Calculated properties

Ta3V3Ga5 (P63/mmc, No. 194) by DFT-PBE → atomic volume 16 A^3/atom
YLuAl2O6 (P-3m1, No. 164), (10-10) in-plane biaxial strain of -2% by DFT-PBEsol → atomic volume 11 A^3/atom
GeSi2 (Cm, No. 8), under 2 GPa pressure by GFN1-xTB (tight binding) → atomic volume 22 A^3/atom
SiGe (R3m), -2% biaxial strain in the (11-20) plane by GFN1-xTB (tight binding) → atomic volume 23 A^3/atom
InBN2 (P3m1, No. 156), under 4 GPa pressure by DFT-PBE → atomic volume 10 A^3/atom
CuPbAlAs2 (Pmmm, No. 47) by PBE+D3(BJ) → atomic volume 26 A^3/atom
WMoSeTe3 (P3m1, No. 156) by rev-vdW-DF2 → atomic volume 24 A^3/atom
Sc3In2N5 (R-3m, No. 166), (0001) in-plane biaxial strain of -3% by PET-MAD-S 1.6 (machine-learned potential) → atomic volume 11 A^3/atom
tetragonal BiOBr (P4/nmm, No. 129), [100] axis strained uniaxially by +0.75% by rev-vdW-DF2 → atomic volume 21 A^3/atom; vs measured: unstrained BiOBr (P4/nmm): volume = 20.64 Å³/atom (diffraction)
YCd4BiO4 (P4/mmm, No. 123) by DFT-PBE → atomic volume 19 A^3/atom
α′-Ag3In (Pm-3m, No. 221) by DFT-PBEsol → atomic volume 18 A^3/atom; vs measured: volume = 17.79 Å³/atom (diffraction)
Ta4Nb3C7 (R-3m, No. 166), (0001) in-plane biaxial strain of +1.5% by PET-MAD-S 1.6 (machine-learned potential) → atomic volume 11 A^3/atom
MgS (P63mc, No. 186) by MACE-MPA-0 (machine-learned potential) → atomic volume 23 A^3/atom; vs measured: MgS (Fm-3m): volume = 17.61 Å³/atom (diffraction)
CuTlSe2 (I-42d), -1.5% biaxial strain in the (110) plane by PET-OMAD-S (machine-learned potential) → atomic volume 25 A^3/atom; vs measured: unstrained CuTlSe2 (I-42d): volume = 24.81 Å³/atom (diffraction)
TiAlO3 (R3c, No. 161) by DFT (LDA) → atomic volume 9 A^3/atom
InGa2P3 (P3m1, No. 156) by PET-OMat-S (machine-learned potential) → atomic volume 23 A^3/atom
Ta2NiS5 (Cmcm, No. 63) by PBE+D3(BJ) → atomic volume 19 A^3/atom
Mn2Ni4MgSi (R-3m, No. 166) by SevenNet-l3i5 (machine-learned potential) → atomic volume 12 A^3/atom
CuMn2BiSe4 (Cm, No. 8), [010] axis strained uniaxially by +2% by DFT-PBEsol → atomic volume 24 A^3/atom
Sc2ZnSn (P4/mmm, No. 123) by DFT-PBE → atomic volume 21 A^3/atom
2H delafossite CuGaO2 by DFT (LDA) → atomic volume 11 A^3/atom; vs measured: CuGaO2 (R-3m): volume = 11.32 Å³/atom (diffraction)
InTe (P-6m2) by DFT (LDA) → atomic volume 34 A^3/atom; vs measured: InTe (Fm-3m): volume = 29.22 Å³/atom (diffraction)
Fe2PtPd3Ni2 (Amm2) by PET-OMat-S (machine-learned potential) → atomic volume 14 A^3/atom
RuTl3 (P42/mnm, No. 136) by DFT-r2SCAN → atomic volume 24 A^3/atom
Y2Se2Te (I-4m2, No. 119), under 6 GPa pressure by DFT-PBE → atomic volume 31 A^3/atom
wurtzite AlSb, (0001) in-plane biaxial strain of +1.2% by PBE+D4 → atomic volume 30 A^3/atom; vs measured: unstrained AlSb (F-43m): volume = 28.86 Å³/atom (diffraction)
Nb8AsP7 (C2), -0.75% biaxial strain in the (001) plane by PET-MAD-S 1.6 (machine-learned potential) → atomic volume 16 A^3/atom
RuNiGe2 (P4/mmm, No. 123) by DFT-PBE → atomic volume 14 A^3/atom
AlB2-type TiB2 by DFT-r2SCAN → atomic volume 9 A^3/atom; vs measured: volume = 8.59 Å³/atom (diffraction)
In2AlAs2Sb (P3m1, No. 156), under 1 GPa pressure by DFT-PBEsol → atomic volume 28 A^3/atom
TiO2-II (Pbcn), +3% biaxial strain in the (010) plane by DFT-PBE → atomic volume 11 A^3/atom; vs measured: unstrained TiO2 (P42/mnm): volume = 10.41 Å³/atom (diffraction)
B2NAs (P-4m2, No. 115) by PET-OMat-S (machine-learned potential) → atomic volume 10 A^3/atom